At the rVV10 level, Ce1 P2 S7 Tl2 in #14 shows a computed minimum direct band gap of 0.34 eV. According to HSE06+D3, defect chalcopyrite mercury indium selenide has a computed minimum direct band gap of 1.47 eV. When it is measured, the band gap is 1.45 eV. At the HSE06 level, EuWO4 in I41/a shows a computed minimum direct band gap of 2.20 eV. According to B3LYP, RbBa2P5O15 in Pc has a computed minimum direct band gap of 7.29 eV. At the r2SCAN level, caesium triborate in #19 shows a computed minimum direct band gap of 6.09 eV. As measured, it has an optical gap of 7.42 eV (absorption edge). At the LDA level, Bi2 Cl3 Cs3 I6 in #164 shows a computed minimum direct band gap of 1.73 eV. Measurements on it find an optical gap of 2.07 eV. According to BEEF-vdW, alpha-iron sesquioxide in #167 has a computed minimum direct band gap of 0.81 eV. In experiments on Fe2O3 (R-3c), the smallest direct gap is 2.58 eV (corundum, photoelectrochemical spectral response). At the HLE17 level, Ta3N5 in Cmcm (on the r2SCAN structure) shows a computed minimum direct band gap of 1.52 eV. According to r2SCANh, cesium erbium zinc selenide (CsErZnSe3) in #63 (on the r2SCAN+rVV10 structure) (remark: 4f levels left out) has a computed minimum direct band gap of 3.24 eV. Measurements on it find an optical gap of 2.56 eV (for the face normal to the 10.9 Å axis, at an unstated temperature, by optical absorption, on a single crystal). At the G0W0 from r2SCAN level, cubic perovskite caesium calcium chloride (on the r2SCAN+rVV10 structure) shows a computed minimum direct band gap of 8.80 eV. At the QSGW with the vertex level, Ge3 Na1 P3 in #26 (on the r2SCAN structure) shows a computed minimum direct band gap of 2.35 eV. At the G0W0 from HSE06 level, perovskite samarium scandium oxide (on the r2SCAN structure) (remark: 4f levels left out) shows a computed minimum direct band gap of 7.49 eV. When SmScO3 (Pnma) is measured, the band gap is 5.55 eV (film, ellipsometry).